Simulation summary

According to DFT (PBEsol), antiperovskite Ti3InC has a lattice constant a of 4.200 Å, a density of 6.062 g/cm³ and a mean distance to the nearest neighbour of 2.274 Å. Experiment gives Ti3InC (Pm-3m) a = 4.207 Å (perovskite, carbon content approximate).
At the DFT (PBEsol) level, fcc calcium (pressure: 3 GPa) shows a lattice constant a of 5.210 Å, a density of 1.882 g/cm³, a mean distance to the nearest neighbour of 3.684 Å, a shortest distance from Ca to its first shell of neighbours of 3.684 Å, a longest distance from Ca to its first shell of neighbours of 3.684 Å and a change in volume of -12.91 %. Experimentally, Ca (fcc, Fm-3m) at ambient pressure has a = 5.582 Å. Experimentally, Ca (α, Fm-3m) at ambient pressure has a density of 1.55 g/cm³ (300 K).
At the DFT (PBEsol) level, reidite (ZrSiO4) in I41/a shows a lattice constant a of 4.739 Å, a lattice constant c of 10.46 Å, a density of 5.181 g/cm³ and a mean distance to the nearest neighbour of 1.740 Å. Experimentally, it has a = 4.776, c = 10.62 Å (diffraction) and a density of 5.16 g/cm³ (reidite, scheelite type).
According to DFT (PBEsol), calcium fluoride in Fm-3m (-1% isotropic strain within the (111) plane) has a lattice constant a of 5.409 Å, a density of 3.278 g/cm³, a mean distance to the nearest neighbour of 2.335 Å, a shortest distance from Ca to its first shell of neighbours of 2.335 Å, a longest distance from Ca to its first shell of neighbours of 2.365 Å and a strain normal to the (111) plane of 1.004 %. Measurements on unstrained CaF2 (Fm-3m) find a = 5.45 Å and a density of 3.18 g/cm³ (natural).
At the DFT (PBEsol) level, TaRuNiAl in P4mm shows a lattice constant a of 2.980 Å, a lattice constant c of 6.195 Å, a density of 11.10 g/cm³ and a mean distance to the nearest neighbour of 2.573 Å.
At the DFT (PBEsol) level, rock-salt HfC in Fm-3m (at 4 GPa) shows a lattice constant a of 4.583 Å, a density of 13.14 g/cm³, a mean distance to the nearest neighbour of 2.291 Å, a shortest distance from Hf to its first shell of neighbours of 2.291 Å, a longest distance from Hf to its first shell of neighbours of 2.291 Å and a change in volume of -1.549 %. Measurements on HfC (Fm-3m) at ambient pressure find a = 4.635 Å. Measurements on HfC (cubic, Fm-3m) at ambient pressure find a density of 12.7 g/cm³.
According to DFT (PBEsol), AlB2-type scandium diboride in P6/mmm (pressure: 3 GPa) has a lattice constant a of 3.112 Å, a lattice constant c of 3.464 Å, a density of 3.805 g/cm³, a mean distance to the nearest neighbour of 2.030 Å, a shortest distance from B to its first shell of neighbours of 1.797 Å and a longest distance from B to its first shell of neighbours of 1.797 Å. In the lab, ScB2 (AlB2 type, P6/mmm) at ambient pressure shows a = 3.148 Å (X-ray powder diffraction). In the lab, ScB2 (hexagonal, P6/mmm) at ambient pressure shows a density of 3.67 g/cm³ (theoretical density).
At the DFT (PBEsol) level, w-BN in P63mc shows a lattice constant a of 2.542 Å, a lattice constant c of 4.204 Å, a density of 3.502 g/cm³, a mean distance to the nearest neighbour of 1.560 Å, a shortest distance from B to its first shell of neighbours of 1.560 Å and a longest distance from B to its first shell of neighbours of 1.574 Å. Experimentally, it has a = 2.55, c = 4.213 Å (w-BN, 298 K, X-ray structural analysis) and a density of 3.48 g/cm³ (wurtzite, 300 K).